MS1 run on LaMnFeSi2 (space group I-4m2) finished: calculated energy gap = 0.0 eV
hybrid DFT (HSE06) run on AgAl2AsSe2 (space group I-4m2) finished: formation energy from the elements = -0.7 eV atom⁻¹
G0W0+BSE run on orthorhombic LaYO3, -2.4% (001) biaxial strain finished: real part of the complex refractive index at 589 nm with excitonic effects = 2.025
PET-MAD-S 1.6+D3(BJ) (machine-learned potential) run on SrSnF6 (space group R-3m) finished: frequency of the lowest Γ-point optical mode (negative values denote imaginary frequencies) = -90.58 cm-1
PET-OMAD-S (machine-learned potential) run on Ag2AlBSe4 (space group I-4) finished: frequency of the lowest Γ-point optical mode (negative values denote imaginary frequencies) = 23.41 cm-1, orientation-averaged phonon thermal conductivity at 300 K = 0.846 W/mK, 300 K lattice thermal conductivity (LTC) transverse to the c axis = 0.866 W/mK, phonon thermal conductivity along the c-axis at 300 K = 0.806 W/mK, directionally averaged lattice thermal conductivity at 300 K without isotope scattering = 0.857 W/mK
M08-HX run on Sr3Sc2O5S (space group P4/mmm) finished: calculated energy gap = 6.9 eV
DFT-PBEsol run on LiNbRhTl (space group F-43m) finished: elastic modulus C44 = 79.01 GPa, Poisson's ratio (Hill) = 0.331, vL (polycrystal) = 4.603 km/s, S-wave velocity of the polycrystalline material = 2.316 km/s, ΘD (elastic) = 308.5 K
DFT-PBEsol run on ScRhPt2 (space group P4/mmm) finished: volume = 15 Å³ per atom
DFT (LDA) run on wurtzite AlSb (space group P63mc), -1.5% biaxial strain in the (0001) plane finished: volume = 28 Å³ per atom; vs experiment: unstrained AlSb (F-43m): volume = 28.86 Å³/atom (diffraction)
vdW-DF3-opt1 run on GaSCl (space group R3m) finished: calculated energy gap = 2.4 eV
DFT-PBEsol run on Ga4AlInN4SbP (space group Cm) finished: electronic DOS in a window of about ±0.4 eV centered on the Fermi energy = 0.192 states/eV per atom, highest Gamma-point phonon wavenumber of the calculated cell = 638.5 cm-1
hybrid DFT (HSE06) run on Cs2MgZnAg2Se4 (space group C222) (remark: doubtful: it includes the strain energy of another functional's geometry) finished: CsMgAgSe2–CsZnAgSe2 mixing energy (Cmme endmembers as reference) = -1.643 meV per atom
r2SCAN+D3(BJ)-ATM run on Ca2CdSeO6 (space group R-3) finished: volume = 12 Å³ per atom
DFT (r2SCAN) run on ZrTaFe2 (space group P4/mmm) finished: volume = 15 Å³ per atom
rSCAN run on ZrAuIn (space group F-43m) (remark: doubtful: it includes the strain energy of another functional's geometry) finished: formation energy from the elements = -0.6 eV atom⁻¹
PET-OMAD-S+D3(BJ) (machine-learned potential) run on Sc5AgS8 (space group F-43m) finished: frequency of the lowest Γ-point optical mode (negative values denote imaginary frequencies) = 76.83 cm-1, orientation-averaged phonon thermal conductivity at 300 K = 2.055 W/mK, directionally averaged lattice thermal conductivity at 300 K without isotope scattering = 2.059 W/mK
DFT-PBEsol run on Sr2RuAgSi2 (space group P-4m2) finished: density = 5.195 g/cc, average nearest-neighbour interatomic distance = 2.701 Å, a-axis length = 4.075 Å, lattice constant c = 8.477 Å, Ag-site bond length averaged over the 4 nearest neighbours = 2.467 Å
DFT-PBEsol run on V3Cr2W7 (space group Immm), biaxially strained by +3.6% in the (100) plane, cell otherwise fixed finished: frequency of the lowest Γ-point optical mode (negative values denote imaginary frequencies) = 106.9 cm-1
DFT-PBEsol run on Na3VS3Se (space group R3m) finished: elastic modulus C33 = 10.55 GPa, elastic modulus C44 = 6.49 GPa, Poisson's ratio (Hill) = 0.330, vL (polycrystal) = 3.016 km/s, S-wave velocity of the polycrystalline material = 1.520 km/s, ΘD (elastic) = 148.3 K
HLE16 run on CaCu2SiO4 (space group I-42m) finished: calculated energy gap = 2.2 eV
hybrid DFT (HSE06) run on TaCu2 (space group I4/mmm) finished: electronic DOS in a window of about ±0.2 eV centered on the Fermi energy = 0.698 states/eV per atom, ⟨vF⟩ = 5.812 10⁵ m/s
DFT-PBEsol run on KAgSnF6 (space group P312) finished: static εr = 6
DFT-PBEsol run on Ba2ZrNbO6 (space group Fm-3m), P = 6 GPa finished: electrical resistivity at 300 K = 13 μΩ·cm
AM05 run on Ti2PdSb3 (space group P-4m2) finished: volume = 20 Å³ per atom
LDA (VWN) run on L11 PtCu, P = 6 GPa finished: electronic DOS in a window of about ±0.2 eV centered on the Fermi energy = 0.420 states/eV per atom, ⟨vF⟩ = 7.449 10⁵ m/s
DFT-PBEsol run on Ta2NbV3C3 (space group P3m1) (remark: doubtful: the average over energy may be far from the value at the Fermi level itself, and can even change the other way) finished: electronic DOS in a window of about ±0.2 eV centered on the Fermi energy = 0.424 states/eV per atom
HISS run on LaYPd2 (space group Pm) finished: volume = 24 Å³ per atom
hybrid DFT (HSE06) run on Ti4Ga3Hg (space group I4/mmm) finished: electronic DOS in a window of about ±0.2 eV centered on the Fermi energy = 0.480 states/eV per atom
hybrid DFT (HSE06) run on Na7NbO6 (space group R3) finished: calculated lowest direct band-gap energy E_dir = 4.503 eV
DFT (r2SCAN) run on HfNiSi (space group I4/mmm) finished: electronic DOS in a window of about ±0.2 eV centered on the Fermi energy = 0.600 states/eV per atom, Drude plasma energy ħω_p averaged over directions = 4.257 eV, ħω_p,ab = 3.408 eV, Drude plasma energy ħω_p along the c axis = 5.580 eV, ρ0λ averaged over transport directions = 11.00 10⁻¹⁶ Ω m², in-plane ρ0 × λ (⊥ c) = 14.25 10⁻¹⁶ Ω m²
DFT-PBEsol run on CaAu2SiSTe3 (space group Cm) (remark: doubtful) finished: orientationally averaged electronic relative permittivity εr,∞ = 12.34, polarization-averaged long-wavelength refractive index = 3.513
MACE-MPA-0 (machine-learned potential) run on In3Ga2As4Sb (space group R3m), +1% biaxial strain in the (0001) plane (remark: without LO-TO splitting) finished: highest-frequency Γ mode without LO–TO splitting = 233 cm-1